Simulation summary

With GGA-PBE, we obtain for LaNi2Ge2 in I4/mmm a mean atomic volume of 18 Å3/atom.
Calculations on ScCrN2 in R-3m with r²SCAN yield a magnetic moment per atom of 0.0 μB per atom.
Calculations on Ag3SI in R3 with HSE yield a theoretical energy band gap of 1.5 eV. Experiment gives Ag3SI (β, Pm-3m) an optical gap of 1.11 eV (298 K, annealed, photoacoustic spectroscopy).
Calculations on potassium germanium chloride in P212121 with r2SCAN+rVV10 yield an energy relative to competing phases of 21 meV atom⁻¹.
With r²SCAN, we obtain for actinium bromide in P63/m a D_calc of 5.66 g/cc, an energy relative to competing phases of -429 meV atom⁻¹ and a cohesive energy (E_coh) of 4.28 eV/atom. Measurements on it find a density of 5.85 g/cm³ (printed as specific gravity).
With GGA-PBE, we obtain for Mg4Ag7Ga5 in P-43m a D_calc of 6.97 g/cc, a cohesive energy (E_coh) of 2.42 eV/atom and a Fermi-level density of states of 0.22 per eV per atom.
With r²SCAN, we obtain for CrFeCoAl in F-43m an E_f of -0.1 eV/atom.
Calculations on La5Pt2Pb in I4/mcm with GGA-PBE yield a mean atomic volume of 30 Å3/atom.
Calculations on Ba3Re2O9 in R-3m with r²SCAN yield a theoretical energy band gap of 0.0 eV.
Calculations on Na2CoTiO4 in P2/c with r²SCAN yield a largest site-resolved magnetic moment of 2.56 μB and a saturation magnetisation μ_0M_s of 0.42 T.
With r2SCAN+rVV10, we obtain for SrSi2 in P4332 a mean atomic volume of 23 Å3/atom. As measured, it has a volume of 23.26 Å³/atom (diffraction).
With r2SCAN+rVV10, we obtain for Sr2BN2I in R-3m a D_calc of 4.10 g/cc, an energy relative to competing phases of -11 meV atom⁻¹ and a cohesive energy (E_coh) of 5.05 eV/atom. Experiment gives Sr2BN2I (monoclinic) a density of 3.936 g/cm³ (calculated from X-ray cell).